Simulation summary

| compound | symmetry | functional | mean atomic volume [Å³/atom] | lab value |
|---|---|---|---|---|
| Os2Te3Se | R-3, #148 | DFT (r2SCAN) | 21.3 | - |
| LiReO4 | F-43m | r2SCAN+U | 25.1 | LiReO4 (P-1): volume = 14.47 Å³/atom (diffraction) |
| Cs2PaF7 | Pmmn, #59 | r2SCAN+rVV10 | 21.8 | Cs2PaF7 (C2/c): volume = 18.07 Å³/atom (100 K, diffraction) |
| Gd2PdPt3Ge4 | P-4m2 | DFT (r2SCAN) | 18.6 | - |
| CoBeSi | P4/nmm, #129 | DFT (r2SCAN) | 11.0 | - |
| Co2F7 | Cm | DFT (r2SCAN) | 12.9 | - |
| BaCrF4 | I4/mcm, #140 | DFT (PBE) | 17.5 | - |
| Ti3Ru4B3 | P63mc, #186 | DFT (PBEsol) | 11.8 | - |